crystal; space group; method; remark; result; expt.
cubic GaV4S8; -; revPBE; -; bulk elastic modulus 67 GPa; bulk modulus 116.3 GPa (single crystal, 295 K, single-crystal synchrotron X-ray diffraction in a diamond anvil cell)
PdSn2; I41/acd; MS2; -; E_form -0.42 eV per atom; formation enthalpy -150 kJ/mol (at 300 K, by direct drop calorimetry)
tetragonal HfAu; P4/nmm; MS2; -; E_form -0.57 eV per atom; -
rhombohedral Tl2O; R-3m; HSE06; -; calculated smallest direct gap 1.36 eV; -
alpha-SeO2; -; BEEF-vdW; -; E_form -0.65 eV per atom; formation enthalpy -56.33 kcal/mol (298 K)
vacancy-ordered double perovskite Cs2SnBr6; Fm-3m; HSEsol; -; calculated band gap 2.52 eV; -
zinc-blende CdTe; F-43m; OFR2; without LO-TO splitting; highest Γ-point phonon frequency 140 1/cm; highest zone-centre phonon 141 cm⁻¹ (Raman scattering)
CoPS3; C2/m; PBE+D3; -; site-resolved spin magnetic moment of Co 0.71 Bohr magnetons; ordered moment 3.4 μB (monoclinic layered van der Waals, for Co, neutron diffraction)
Fe4O5; Cmcm; optB88-vdW; -; calculated band gap 0.00 eV; -
C14 GdRu2; -; optB88-vdW; -; cell volume per atom 18.0 Å^3/atom; -
1T-SnS2; -; r2SCAN0, Reuss's bound, as under hydrostatic pressure; -; bulk elastic modulus 11 GPa; bulk modulus 29 GPa (berndtite, single crystal, isothermal, linear P-V fit to 5 GPa, static compression)
triclinic NaYbP2S6; P-1; LDA; -; cell volume per atom 20.6 Å^3/atom; -